Computed values

Task: estimate the a Pourbaix diagram (r2SCAN, with tabulated energies of ions and oxides) result for Li3Y13O10N6 (P4/mmm) (pH: 7).
Answer: Pourbaix decomposition energy at pH 7 and 0.6 V 1.43 eV per atom, mole fraction of constituent elements other than O and H leached or evolved as gas at 0.6 V, pH 7 100 % and volume of O-bearing solid corrosion products normalized to the volume of material consumed (pH 7, 0.6 V) 0.0